Simulation summary

We ran DFT-HSE06 on MgPtF5 (P1) and found that its calculated minimum vertical gap between the valence and conduction bands is 2.35 eV.
We ran r2SCAN+U on Fe1 Li1 O5 Rh2 (P21/m) and found that its crystallographic density D_x is 6.06 g/cm^3.
When Mg6 S24 Sc5 Ti7 (P-3m1) is calculated with DFT-r2SCAN, the formation energy per atom is -1.78 eV per atom.
When Al1 K2 O46 Sc1 Si15 V8 (P1) is calculated with r2SCAN+U+rVV10, the mean atomic volume is 17.1 Å^3/atom.
When Hf1 Mg3 O5 (C2/m) is calculated with DFT-r2SCAN, the crystallographic density D_x is 5.52 g/cm^3, the ΔE vs. competing phases is 110 meV per atom and the E_coh is 5.99 eV per atom.
We ran DFT-PBEsol on Mn3 N12 Ti8 (C2/m) and found that its max. atomic moment is 2.61 μ_B, its μ_0M is 0.48 T, its magnitude of the spin polarization at the Fermi level is 17 % and its FM stabilisation energy against the most favourable competing order is 118 meV per magnetic atom.
When GdIn3O6 (Pcca) is calculated with DFT-r2SCAN, the crystallographic density D_x is 7.21 g/cm^3, the ΔE vs. competing phases is 34 meV per atom and the E_coh is 5.11 eV per atom.
When Cu3Si2B2 (R-3) (no spin) is calculated with DFT-r2SCAN, the crystallographic density D_x is 5.00 g/cm^3, the E_coh is 4.60 eV per atom and the density of states at the Fermi energy is 0.155 per eV per atom.
When Ce1 Cl6 Mn1 (P2/c) is calculated with r2SCAN+U, the shear modulus G is 13 GPa and the elastic modulus is 32 GPa.
When calcium chromite (CaCr2O4) (Pmma) is calculated with r2SCAN+U, the max. atomic moment is 2.42 μ_B, the μ_0M is 0.00 T and the FM stabilisation energy against the most favourable competing order is -45 meV per magnetic atom. Experiment gives CaCr2O4 (Pnma) an ordered moment of 2.88 μB (for Cr, 1.5 K, neutron powder diffraction).
When GeMo2O6 (Pnnm) is calculated with r2SCAN+U, the mean atomic volume is 10.8 Å^3/atom.
We ran r2SCAN+rVV10 on Cd2BeTe3 (Pna21) and found that its magnetic moment is 0.00 μ_B/atom.